When Rb2NiCl5 in I4mm, tetragonal is calculated with HISS, the net magnetization is 0.12 μ_B/atom.

When the (001) surface of NdP in Fm-3m (8.7 Å film) is calculated with BLYP+U (remark: doubtful: the run may have ended in a false, metastable or unconverged electronic or spin state), the net magnetization is 1.59 μ_B/atom.

When the MnAl2(010) surface in Fddd, orthorhombic (7.9 Å film) is calculated with HSE06, the net magnetization is 1.04 μ_B/atom.

When the VAlO3(100) surface in P21/m, monoclinic (14.7 Å film) is calculated with PBEsol (remark: not the ground state), the net magnetization is 0.40 μ_B/atom.

When the D019 Fe3Ge(10-11) surface in P63/mmc, hexagonal (6.0 Å film) is calculated with PBEsol, the net magnetization is 1.63 μ_B/atom.

When the IrRh2CoAl4(10-10) surface in R-3m, rhombohedral (4.8 Å film) is calculated with HSE06, the net magnetization is 0.19 μ_B/atom.

We ran HSE06+D3(BJ) on a sheet of NbMoS3Se in Cm (1 layer) and found that its net magnetization is 0.00 μ_B/atom.

We ran PBEsol on the CoPt8(100) surface in I4/mmm, tetragonal (4.1 Å film) and found that its net magnetization is 0.68 μ_B/atom.

We ran PBEsol on the Tl2ReCl6(111) surface in Fm-3m, cubic (11.2 Å film) (remark: not the ground state) and found that its net magnetization is 0.33 μ_B/atom.

We ran r2SCAN+rVV10 on the (110) surface of Fe2CoGe in F-43m (8.0 Å film) and found that its net magnetization is 1.65 μ_B/atom.

We ran LDA on the FeCr2Se4(110) surface in C2/m, monoclinic (13.6 Å film) and found that its net magnetization is 1.03 μ_B/atom.

We ran PBEsol on the Co2AgAl(11-20) surface in P3m1, trigonal (4.0 Å film) and found that its net magnetization is 0.85 μ_B/atom.

When BaRu2O8 in C2/m, monoclinic is calculated with LDA, the net magnetization is 0.16 μ_B/atom.

We ran PBEsol on LiNbO3-type TiNiO3 (remark: not the ground state) and found that its net magnetization is 0.40 μ_B/atom. As measured, TiNiO3 (R-3) has a saturation moment per atom of 0.446 μB (in a saturating field, 1.5 K, pulsed-field magnetisation).

When ZrVSnSe6 in Cm, monoclinic is calculated with r2SCAN+D3(BJ), the net magnetization is 0.12 μ_B/atom.

When the (110) surface of CoPt5Ni4 in P4/mmm (3.8 Å film) is calculated with AM05, the net magnetization is 0.70 μ_B/atom.